Simulation summary

RbBaTiTaO6 (P3m1); DFT (r2SCAN); ε<sub>inf</sub>: 4.73; lowest zone-centre optical mode frequency: -84 cm-1; ω<sub>max</sub>(Γ) with LO–TO splitting: 860 cm-1
cubic BaSrGaNbO<sub>6</sub> (F-43m, #216), (100) slab; DFT (r2SCAN); surface energy: 1.22 J m-2
rhombohedral Bi<sub>2</sub>TeS<sub>2</sub> (R3m, #160); hybrid DFT (HSE06); calculated min. direct gap: 1.36 eV
tetragonal ordered Cd<sub>0.5</sub>Zn<sub>0.5</sub>Br<sub>2</sub> (I4<sub>1</sub>cd, #110), temperature: 300; DFT (r2SCAN); κ<sub>L</sub> along c at 300 K (r2SCAN-BTE): 0.26 W/(m K)
marcasite-type RuP<sub>2</sub> (Pnnm, #58), (101) slab; DFT (r2SCAN); workfunction: 4.97 eV
tetragonal NaCa<sub>2</sub>Ga<sub>2</sub>N<sub>2</sub>H (I4/mmm, #139), spin-orbit: if heavy; DFT (r2SCAN); 300 K resistivity of 8-nm-wide square nanowires from r2SCAN, corrected for spin-orbit interaction where applicable: 21.8 μΩ-cm
orthorhombic NdMnB<sub>4</sub> (Pbam, #55), (121) slab; DFT (r2SCAN); surface energy: 2.10 J m-2
monoclinic RuP<sub>4</sub>, temperature: 600, bands: hse06, carriers: holes, doping: 19; r2SCAN's bands fitted to HSE06's (with spin-orbit coupling); band gap used in the calculation (HSE06 with spin-orbit coupling): 1.49 eV
tetragonal CuNOF<sub>4</sub> (I4cm, #108), (100) slab; r2SCAN+U+rVV10; surface energy: 0.27 J m-2
MgZnSi2N4 (P21), (10-1) surface; DFT (r2SCAN); surface energy: 2.16 J m-2
LiYFeH6 (F-43m), temperature: 300; DFT (r2SCAN); κ<sub>L</sub> along c at 300 K (r2SCAN-BTE): 4.15 W/(m K)
bixbyite In<sub>2</sub>O<sub>3</sub> (Ia-3, #206); r2SCANh; calculated min. direct gap: 2.49 eV; calculated electronic band gap E<sub>g</sub> with SOC included: 2.49 eV; mass per unit volume: 7.11 g/cm³; energy relative to competing phases: -537 meV/atom [experiment: band gap = 2.9 eV (bixbyite, direct), optical gap = 3.7 eV (roughly, the onset of strong absorption, above a weak onset, at an unstated temperature), density = 7.179 g/cm³ (D5_3)]